Computed values

orthorhombic BaI2 [Pnma]
functional: r²SCAN
V/N: 43 Å^3/atom
measured: volume 42.18 Å³/atom (diffraction)

La₂Lu₂N₃F₃ [No. 6]
functional: GGA-PBEsol
V/N: 15 Å^3/atom

Ti₃Ta₂Al₁₁ intermetallic [No. 99], uniaxial strain ε = +2.4% along [100]
functional: EAM (force field)
V/N: 17 Å^3/atom

hexagonal GaN, -0.5% (0001) biaxial strain
functional: rSCAN
V/N: 12 Å^3/atom
measured: unstrained GaN (P63mc): volume 11.52 Å³/atom (diffraction)

hafnium palladium hydride Hf₂PdH₂ [No. 139], +3% (001) biaxial strain
functional: GGA-PBE
V/N: 13 Å^3/atom

Pb₃S₂Te [No. 65]
functional: r2SCAN+rVV10
V/N: 29 Å^3/atom

Ca₃SiTe [No. 187]
functional: PET-OMat-S (machine-learned potential)
V/N: 31 Å^3/atom

bcc Nb
functional: PBEsol+SOC
V/N: 18 Å^3/atom
measured: volume 18.07 Å³/atom (diffraction)

auricupride (AuCu₃)
functional: GGA-PBE
V/N: 14 Å^3/atom
measured: volume 13.08 Å³/atom (diffraction)

hafnium germanide Hf₂Ge [No. 140], +3% (100) biaxial strain
functional: r²SCAN
V/N: 20 Å^3/atom

MgPbSSe [No. 156]
functional: DFT-LDA
V/N: 30 Å^3/atom

lanthanum ruthenium silicide LaRu₃Si₂ [No. 191]
functional: CHGNet 0.3.0 (machine-learned potential)
V/N: 17 Å^3/atom
measured: LaRu3Si2 (P63/m): volume 16.55 Å³/atom (diffraction)

CaF2-type CoSi₂
functional: PET-OMat-S (machine-learned potential)
V/N: 13 Å^3/atom
measured: volume 12.87 Å³/atom (diffraction)

spinel Cr₃O₄ [No. 227], under 8 GPa
functional: SevenNet-l3i5 (machine-learned potential)
V/N: 11 Å^3/atom

CdZnSSe [No. 156], uniaxial strain ε = -2.4% along [0001]
functional: DFT-LDA
V/N: 23 Å^3/atom

HCrSe₂ [No. 63]
functional: PET-OMat-S (machine-learned potential)
V/N: 19 Å^3/atom